Calculated properties

compound	space group	system	experiment	functional	remark	result
orthorhombic Fe₄TeSeO₁₂	Cmmm	-	-	PBEsol	-	volume 10 Å³ per atom
zinc-blende ZnO	-	-	band gap = 3.27 eV (zinc blende)	HSE06	-	calculated band gap 2.4 eV
rhombohedral Al₆As	R3̄m	-	-	PBE	-	density 2.222 g/cm³; mean distance to the nearest neighbour 2.501 Å; lattice constant a 8.277 Å; lattice constant c 17.90 Å; mean distance from the Al site to its 6 nearest neighbours 2.665 Å
InBNSb	R3m	-	-	r2SCAN	doubtful: it includes the strain energy of another functional's geometry	formation energy 0.0 eV per atom
orthorhombic GaMg₂AgSe₄	Pmn2₁	biaxially strained by +3.6% in the (010) plane, cell otherwise fixed	-	LDA	-	energy relative to the unstrained cell 23.75 meV/atom; mean in-plane stress, positive in tension 3.896 GPa
monoclinic PbSeO₃ (lead selenite)	P2₁/m	+0.8% equibiaxial strain in (001)	PbSeO3 (P21/m): a = 4.544, b = 5.514, c = 6.634 Å (single crystal, single-crystal X-ray diffraction, on the paper's own axes); unstrained PbSeO3 (molybdomenite, monoclinic, P21/m): density = 7.12 g/cm³ (X-ray density)	rVV10	-	lattice constant a 4.570 Å; lattice constant b 5.656 Å; lattice constant c 6.672 Å; density 6.731 g/cm³; mean distance to the nearest neighbour 1.906 Å; shortest distance from Se to its first shell of neighbours 1.728 Å
tetradymite-type Sb₂SeTe₂	-	+2% equibiaxial strain in (0001)	-	PBE+D3(BJ)	-	strain normal to the (0001) plane -2.198 %
rhombohedral NiGaO₃	R3̄	-	-	PBEsol	not the ground state	lattice constant a 4.947 Å; lattice constant c 13.23 Å; density 6.266 g/cm³; mean distance to the nearest neighbour 1.924 Å
trigonal Te	P3221	at 1 GPa	Te (A8, P3121) at ambient pressure: density = 6.2 g/cm³ (293 K); Te (hexagonal, P3121) at ambient pressure: a = 4.457, c = 5.927 Å	PBE+D3(BJ)	-	lattice constant a 4.253 Å; lattice constant c 5.958 Å; density 6.812 g/cm³
cubic perovskite MoPbO₃	-	at p = 4 GPa	-	PET-OMAD-S (machine-learned potential)	-	volume 12 Å³ per atom
monoclinic Mo₅ZrN₆	C2/m	+3% equibiaxial strain in (010)	-	PBEsol	doubtful	energy relative to the unstrained cell 39.30 meV/atom
hexagonal Al₃Ir₂Mn₃	P6̄m2	-1% strain applied along the [0001] axis	-	PBE	-	mean transverse strain 0.112 %